PrMg12 (I4/mmm): calculated and measured properties

Volume: experiment: 24.59 Å³/atom (diffraction) | calculated: r²SCAN 23.84 Å³/atom